Q: What does HSE06 give for rhombohedral Ba3GeWO8 (R3m)?
A: The theoretical minimum direct band gap is 5.00 eV.

Q: What does r2SCAN+rVV10 give for K15F16 (I4/m) (no spin)?
A: The atomic volume is 20.4 Å^3/atom.

Measurements on CuBS2 (I-42d) find a band gap of 3.61 eV (powder, UV-Vis diffuse reflectance).
Q: What does PBE give for CuBS2 (Pna21)?
A: The theoretical E_gap is 2.14 eV.

Task: estimate the PBEsol+DMFT at 600 K with a fixed double counting result for CoPd2Te4 (C2/m) (double counting: fixed, kelvin: 600).
Answer: share of the density of states projected onto magnetic ions at the poorer gap edge in dynamical mean-field theory (0 if there is no gap or a wide band sets it) 0.0 %

Q: What does PBEsol+DMFT at 600 K, paramagnetic give for Ag2MnI4 (I-42m)?
A: The max. local √⟨m_z²⟩ (DMFT) is 4.87 Bohr magnetons, the largest long-lived local moment along one axis in paramagnetic DMFT is 4.9 Bohr magnetons and the DMFT band gap in the paramagnetic phase is 2.9 eV.

Q: What does r2SCAN+rVV10 give for tetragonal plumbous oxide (P-421m)?
A: The magnetization M is 0.00 μ_B/atom.

Q: What does G0W0@r2SCAN give for orthorhombic trilithium niobate (Pmn21)?
A: The theoretical Eg,dir − Eg (G0W0, no excitonic effects) is 0.22 eV.

Task: estimate the r2SCAN result for monoclinic Tm2SeS2 (C2).
Answer: formation energy from the elements -2.30 eV atom⁻¹

Task: estimate the r2SCAN+U result for rhombohedral CaNiTi2O6 (R3).
Answer: atomic volume 11.0 Å^3/atom

Task: estimate the HSE06 result for La2MgTiO6 (P21/c).
Answer: theoretical minimum direct band gap 4.94 eV

Q: What does r2SCAN give for monoclinic CdVBr4 (P2/m)?
A: The atomic volume is 28.9 Å^3/atom.

Q: What does r2SCAN+rVV10 give for RbK2LuBr6 (Pc)?
A: The magnetization M is 0.00 μ_B/atom.